- hcp titanium, at 2 GPa: GGA-PBE cell volume per atom 17.1 Å³/atom [observed: Ti (P63/mmc) at ambient pressure: volume = 17.64 Å³/atom (diffraction)]
- TiMoTe4 (P-6m2): rev-vdW-DF2 cell volume per atom 26.1 Å³/atom
- trigonal CdZnSSe (#156), -0.8% uniaxial strain along [0001]: Stillinger-Weber (force field) cell volume per atom 23.5 Å³/atom
- B1 gallium nitride: r2SCAN+D3(BJ) cell volume per atom 9.4 Å³/atom [observed: GaN (P63mc): volume = 11.52 Å³/atom (diffraction)]
- tetragonal calcium metaniobate (#136), -1.2% biaxial strain in the (001) plane: GGA-PBEsol cell volume per atom 12.3 Å³/atom [observed: unstrained CaNb2O6 (Pbcn): volume = 12.41 Å³/atom (diffraction)]
- orthorhombic Ba2YTaF12 (#21), -1% uniaxial strain along [010]: PET-OMat-S (machine-learned potential) cell volume per atom 16.0 Å³/atom
- spinel zinc gallate: LDA cell volume per atom 10.1 Å³/atom
- Si5Ge3 (P-43m), at 2 GPa: Tersoff (force field) cell volume per atom 20.5 Å³/atom